Within r2SCAN+rVV10, ordered Ga0.75Al0.25Se in P3m1 is found to have an E_f of -0.72 eV per atom.
Within PET-MAD, the La2Pd2Pb(201) surface in P4/mbm is found to have a N2 dissociation TS energy from a machine-learning potential on structures it optimized of 0.50 eV, a MLIP molecular adsorption energy of N2 (MLIP-relaxed structures) of -0.50 eV and a MLIP energy of adjacent coadsorbed N2 fragments (MLIP-relaxed structures) of -0.25 eV.
Within VASP (PBEsol with hybrid band edges), Na-doped SnSe (10^20.4 cm⁻³) grown at 500 °C with an anion share of 1 is found to have a log10 hole carrier concentration (cm-3) of 20.40, an acceptor level EA of 0.00163 eV, a base-10 logarithm of the compensating charge per cubic centimeter of 17.8 and a thermodynamic supersaturation of 0.149 eV.
Within r²SCAN, H at an interstitial site in BeAlB in F-43m is found to have a single-atom hydrogen binding energy in the host of -2.10 eV, a relaxation volume Ω_rel of an interstitial hydrogen atom of 5.0 Å³ and a change in total magnetic moment of the cell on adding one H atom of 0.00 μB.
Within r²SCAN, tantalum oxide nitride (TaON) in P2_1 is found to have a theoretical minimum direct band gap of 1.84 eV. Measurements on TaON (C2/m) find a smallest direct gap of 2.59 eV (powder, optical).
Within PBE, H–Si–O–Si(O)–H dimers is found to have a steric and strain contribution to the energy of 0.85 eV per dimer.
Within VASP (PBEsol), Be-doped GaSb (10^20.18 cm⁻³) grown at 700 °C with an anion share of 0.6 (remark: in holes, at the solubility limit) is found to have a log10 doping limit (cm⁻³) of 20.43.
Within r2SCAN+rVV10, LiTlF4 in I4_1/a is found to have a theoretical Eg of 3.46 eV.
Within r²SCAN, Mg3Pd2Au2 in I4/mmm is found to have a magnetic moment of 0.00 μB per atom.
Si: silicon with 1 B and 2 Sb added, and 2 Si removed, structure 51cfd0 was studied in our DFT code (PBEsol), where its net change in energy since the start equals -0.34 eV.
Within r²SCAN, iodine(V) fluoride (IF5) in Cm is found to have an electron DOS mass of 11.47 mₑ, a m*e along the lightest axis of 2.63 mₑ, an electron effective mass in the heaviest direction of 20.75 mₑ, an energy separation to the next conduction band at the CBM of 1.20 eV, a DOS effective mass md* for holes of 13.38 mₑ and a minimum eigenvalue of the hole effective-mass tensor of 7.46 mₑ.
STF-type SiO2 (309 K, 1.5 bar) (10% SF6, balance N2) was studied in our DFT code (PBE-D4), where its adsorption selectivity S_ads equals 964.